Calculated properties

PBE+D3(BJ) run on monoclinic Sb3GaSe4Te2 (space group Cm) finished: average layer spacing d_avg = 9.468 Å
GGA-PBEsol run on hcp Co (space group P63/mmc), (0001) surface, 15.8 Å film finished: calculated electronic band gap = 0.00 eV [observed: bulk Co (P63/mmc): band gap 0 eV (a metal, no gap)]
GGA-PBEsol run on (11-20) rhombohedral GaAlPSb surface (space group R3m), 4.1 Å slab finished: ionization potential (IP) = 5.35 eV
GGA-PBEsol run on ScTaMnCo (space group P4mm) finished: DOS within ~0.2 eV of EF = 0.469 states/eV per atom, mean magnitude of the group velocity on the Fermi surface = 2.692 10⁵ m/s, G_VRH = 76.21 GPa, VRH Young's modulus = 199.8 GPa, stiffness matrix element C11 = 327.1 GPa, stiffness matrix element C12 = 128.8 GPa
r²SCAN run on (101) tetragonal NaGaTe2 surface (space group I4/mcm), 13.0 Å slab finished: E_vac − E_CBM = 4.10 eV
HSE run on SnSi4C5 (space group P3m1) finished: calculated largest gap near EF = 1.726 eV, calculated energy gap between occupied and unoccupied states = 1.726 eV
PBE+D3(BJ) run on tetragonal PdAs2 (space group I4/mmm), ultrathin sheet, 2-layer-thick film finished: average nearest-neighbor distance ⟨dNN⟩ = 2.709 Å, distance between the outermost atomic planes = 9.927 Å, average layer spacing d_avg = 6.288 Å
SCAN run on tetragonal PtNiSi2 (space group P4mm), Ag_Pt, substitution level 1/8 finished: DOS within ~0.4 eV of EF = 0.310 states/eV per atom
rigid-ion Morse (force field) run on orthorhombic Sn2SiGeO8 (space group Immm) finished: incompressibility = 253 GPa
GGA-PBEsol run on trigonal SiGe7 (space group P3m1), Al_Ge (site 5 of 7), substitution level 1/28 finished: substitutional energy = 0.31 eV
GGA-PBE run on (100) tetragonal TiMoC surface (space group I-4m2), 8.5 Å slab finished: surface energy σ = 2.12 J/m^2
PBE+D3(BJ) run on 2H-TaS2 (space group P63/mmc), sheet, 1 layer finished: energy of cleavage = 0.53 J/m^2
PW91 run on (11-20) hexagonal CaIn2P2 surface (space group P6_3/mmc), 6.0 Å slab (remark: doubtful: it includes the strain energy of another functional's geometry) finished: surface energy σ = 0.84 J/m^2
SevenNet-0 (machine-learned potential) run on tetragonal BiCuSeO (space group P4/nmm), V_O^0, relative to the pure elements, supercell of 32 atoms finished: E_form = 3.61 eV
GGA-PBEsol run on orthorhombic AgCuHgI4 (space group P222), Ga_Hg, substitution level 1/4 finished: calculated largest gap near EF = 0.779 eV, calculated energy gap between occupied and unoccupied states = 0.000 eV
PBE+D3(BJ) run on monoclinic Bi4AsTe4Cl (space group C2/m), ultrathin sheet, 2-layer-thick film finished: E_vac − E_CBM = 4.70 eV